compound; symmetry; system; experimental value; method; remark; volume [Å³/atom]
Ti₂Mo₃Ni; Cm, #8; 3 GPa; -; DFT-PBE; -; 15
CoNiGeSi; P2₁, #4; under biaxial strain of -1% in the (100) plane; -; PET-OMat-S (machine-learned potential); -; 12
ZrMo₅N₆; C2/m, #12; under biaxial strain of +2% in the (010) plane; -; PET-OMAD-S (machine-learned potential); -; 10
potassium tetraselenoantimonate; R3c, #161; -; volume 31.74 Å³/atom (diffraction); PET-OMAD-S+D3(BJ) (machine-learned potential); doubtful; 29
Pb₂ZrHfO₆; Pmm2, #25; -; -; DFT-PBE; -; 15
NiAuRuAl; Pmmm, #47; 9 GPa; -; MACE-MPA-0 (machine-learned potential); doubtful: it relaxed to a cell whose proportions differ from the given one's by over 8%; 13
SnGeSiO6; P2; -; -; DFT-PBE; -; 18
Pt₂TaSi; Pmc2₁, #26; [001] axis strained uniaxially by -0.75%; -; DFT-PBE; -; 16
Ge2Sb4SeTe7; Cm; -1.6% uniaxial strain along [010]; -; r2SCAN+rVV10; -; 30
WMoAl₁₀; P312, #149; [112̄0] axis strained uniaxially by +2%; -; EAM (force field); -; 17
chalcopyrite lithium indium disulfide; I4̄2d, #122; -; LiInS2 (Pna21): volume 22.43 Å³/atom (diffraction); PET-OMat-S (machine-learned potential); -; 23
MnFeNi₆; P4/mmm, #123; under biaxial strain of +0.75% in the (001) plane; -; DFT-PBE; -; 11
BaSrTi2O6; Fm-3m; +0.8% uniaxial strain along [001]; -; PET-OMat-S (machine-learned potential); -; 13
AuCu3-type ScIn₃; Pm3̄m, #221; -; volume 22.18 Å³/atom (diffraction); DFT (r2SCAN); -; 23
TaNbN2; C2; -; -; DFT-PBE; -; 11
BaSrZr₂O₆; Cmcm, #63; under biaxial strain of +1.6% in the (001) plane; -; DFT-PBE; -; 15
Cu3Au-type TiZn₃; -; -; volume 15.20 Å³/atom (diffraction); SevenNet-l3i5 (machine-learned potential); -; 15
Y2CoZn4Pb4; Pmm2; +2% biaxial strain in the (010) plane; -; PET-OMat-S (machine-learned potential); -; 23
TiMoSi₂; Pmm2, #25; under biaxial strain of -0.75% in the (001) plane; -; DFT (r2SCAN); -; 14
Cd₂STe; P4̄m2, #115; -; -; LDA+U; -; 28
In₅PSb₄; R3m, #160; -; -; PET-OMAD-S (machine-learned potential); -; 33
HfTi₃O₈; P4̄m2, #115; -; -; DFT-PBE; -; 10
strontium magnesium tetrafluoride; Pmn2₁, #31; -; SrMgF4 (P21): volume 13.20 Å³/atom (150 K, diffraction); DFT-PBE; -; 13
MgSn₂ZnO₄; P4/nmm, #129; 3 GPa; -; PBE+D3(BJ); -; 14
CdHg3Zn2Se6; P3m1; -; -; DFT (r2SCAN); -; 27
CoFe; Imma, #74; -; CoFe (Pm-3m): volume 11.66 Å³/atom (diffraction); DFT-PBEsol; -; 11
MoNbRu₂; I4/mmm, #139; -; -; PET-MAD-S 1.6 (machine-learned potential); -; 15
BiInS₂Te; Imm2, #44; 1 GPa; -; DFT-PBE; -; 34
W₃GeSi₅; Fmm2, #42; under biaxial strain of +4.5% in the (001) plane; -; PET-MAD-S 1.6 (machine-learned potential); -; 15
Ge₂Bi₂O₅; P3̄m1, #164; -; -; rev-vdW-DF2; -; 15
Mg₃ZnO₄; Cm, #8; -; -; DFT-PBEsol; -; 11
CoNi₃Ge₂Si₂; Pm, #6; -; -; MACE-MPA-0 (machine-learned potential); -; 13